First-principles data

- tetragonal tungsten disilicide: DFT-PBE length of lattice vector a 3.227 Å, lattice parameter c 7.866 Å, crystallographic density Dx 9.729 g cm⁻³, ⟨dNN⟩ 2.613 Å, minimum interatomic distance 2.605 Å [expt.: a = 3.22, c = 7.87 Å (body-centered tetragonal, X-ray diffraction), density 9.8 g/cm³]
- alpha-germanium monosulfide, P_{S} defect, 1 in every 16 substituted: rev-vdW-DF2 length of lattice vector a 10.54 Å, b lattice parameter 3.650 Å, lattice parameter c 4.309 Å, ⟨d⟩ from the doped site to its 3 NNs 2.441 Å, atomic volume change ΔΩ/Ω0 -1.132 %
- Ga3 P1 Sb2 (Imm2): DFT-r2SCAN length of lattice vector a 4.177 Å, b lattice parameter 12.52 Å, lattice parameter c 5.892 Å, crystallographic density Dx 5.215 g cm⁻³, ⟨dNN⟩ 2.464 Å, minimum interatomic distance 2.364 Å
- barium titanate (BaTiO3) (Pm), Sr_{Ba} defect, 1 in every 6 substituted: DFT-PBEsol length of lattice vector a 4.006 Å, b lattice parameter 3.952 Å, lattice parameter c 4.001 Å, ⟨d⟩ from the doped site to its 12 NNs 2.793 Å, atomic volume change ΔΩ/Ω0 -1.408 %
- Al2Cu (P-3m1), Ag substituting for Cu, 1 in 9: DFT-r2SCAN length of lattice vector a 2.832 Å, lattice parameter c 6.258 Å, ⟨d⟩ from the doped site to its 12 NNs 2.749 Å, atomic volume change ΔΩ/Ω0 1.571 %
- ordered WGe0.5Si1.5 (P2/m): DFT-r2SCAN length of lattice vector a 4.562 Å, b lattice parameter 4.585 Å, lattice parameter c 7.938 Å
- Bi2 Cu1 (I4/mcm), Ni_{Cu} defect, 1 in every 8 substituted: DFT-PBEsol length of lattice vector a 7.060 Å, lattice parameter c 5.587 Å, ⟨d⟩ from the doped site to its 10 NNs 2.901 Å, atomic volume change ΔΩ/Ω0 -0.687 %
- selenium (Se) (P3_121), Cl_{Se} defect, -2.25% biaxial strain in the (0001) plane, 1/27 doping: DFT-PBEsol length of lattice vector a 3.974 Å, lattice parameter c 5.203 Å, ⟨d⟩ from the doped site to its 2 NNs 2.591 Å, atomic volume change ΔΩ/Ω0 0.621 %
- Mo2 S6 W1 (Cm), Bi_{Mo} defect (site 2 of 2), 1 in every 6 substituted: PBE+D3(BJ) length of lattice vector a 12.01 Å, b lattice parameter 3.254 Å, lattice parameter c 9.566 Å, ⟨d⟩ from the doped site to its 6 NNs 2.661 Å, atomic volume change ΔΩ/Ω0 5.054 %
- ordered InP0.25As0.5Sb0.25 (P3m1), Sn_{P} defect, 1 in every 4 substituted: DFT-r2SCAN length of lattice vector a 4.366 Å, lattice parameter c 14.51 Å, ⟨d⟩ from the doped site to its 4 NNs 2.746 Å, atomic volume change ΔΩ/Ω0 1.725 %
- geikielite (MgTiO3) (R-3): DFT-r2SCAN length of lattice vector a 5.054 Å, lattice parameter c 13.87 Å [expt.: a = 5.055, c = 13.899 Å (diffraction)]
- C1 Rh3 Y1 (Pm-3m): DFT-PBEsol length of lattice vector a 4.122 Å [expt.: a = 4.126 Å (powder)]
- WMoN2 (P3m1), Mn substituting for Mo, 11.1% Mn: DFT-PBEsol length of lattice vector a 2.909 Å, lattice parameter c 6.233 Å, ⟨d⟩ from the doped site to its 4 NNs 1.887 Å, atomic volume change ΔΩ/Ω0 -0.844 %
- Al3 C3 Sc1 (P6_3/mmc), Pb_{Al} defect (4-fold site), 1 in every 24 substituted: DFT-PBE length of lattice vector a 3.376 Å, lattice parameter c 16.91 Å, ⟨d⟩ from the doped site to its 4 NNs 2.249 Å, atomic volume change ΔΩ/Ω0 1.643 %
- ordered ZnS0.2Se0.4Te0.4 (R3m): DFT-PBEsol length of lattice vector a 4.074 Å, lattice parameter c 49.81 Å, crystallographic density Dx 5.372 g cm⁻³, ⟨dNN⟩ 2.454 Å, minimum interatomic distance 2.325 Å
- Mg2 O3 Zn1 (I4/mmm), N_{O} defect (next to 2 Mg and 4 Zn), 6.67% N doping, +0.75% biaxial strain in the (001) plane: DFT-PBEsol length of lattice vector a 3.019 Å, lattice parameter c 12.67 Å, ⟨d⟩ from the doped site to its 6 NNs 2.094 Å, atomic volume change ΔΩ/Ω0 0.564 %
- Cd2 Hg1 S3 (P3m1): DFT-PBEsol length of lattice vector a 4.143 Å, lattice parameter c 20.22 Å
- Mg3Zn2O5 (R-3m): DFT-PBE length of lattice vector a 3.031 Å, lattice parameter c 37.09 Å
- L12 LaTl3, Cd_{Tl} defect, 1 in every 24 substituted: DFT-PBEsol length of lattice vector a 4.785 Å, ⟨d⟩ from the doped site to its 12 NNs 3.355 Å, atomic volume change ΔΩ/Ω0 -0.340 %
- Al1 Ga1 In1 N6 Sc2 Y1 (C2): DFT-PBE length of lattice vector a 5.592 Å, b lattice parameter 9.556 Å, lattice parameter c 5.597 Å, crystallographic density Dx 5.643 g cm⁻³, ⟨dNN⟩ 2.163 Å, average bond length from Al to its 6 closest atoms 2.158 Å
- S2 Se2 Sn1 Zr1 (P3m1), Bi_{Sn} defect, 1 in every 4 substituted: PBE+D3(BJ) length of lattice vector a 3.725 Å, lattice parameter c 11.91 Å, ⟨d⟩ from the doped site to its 6 NNs 2.732 Å, atomic volume change ΔΩ/Ω0 1.281 %
- ordered Mg0.2Cd0.8Se0.6Te0.4 (Cm), Li_{Cd} defect (site 4 of 4), 1 in every 12 substituted: DFT-PBEsol length of lattice vector a 14.60 Å, b lattice parameter 4.297 Å, lattice parameter c 10.80 Å, ⟨d⟩ from the doped site to its 4 NNs 2.581 Å, atomic volume change ΔΩ/Ω0 -1.455 %
- Mo1 N2 Zr1 (P-6m2), C_{N} defect, 1 in every 18 substituted: DFT-r2SCAN length of lattice vector a 2.985 Å, lattice parameter c 5.687 Å, ⟨d⟩ from the doped site to its 7 NNs 2.276 Å, atomic volume change ΔΩ/Ω0 0.143 %
- scandium tantalate (ScTaO4) (Cmmm), subjected to -3% equibiaxial strain parallel to (100), a {110} plane of the underlying tetragonal lattice: DFT-PBEsol length of lattice vector a 6.646 Å, b lattice parameter 6.728 Å, lattice parameter c 3.019 Å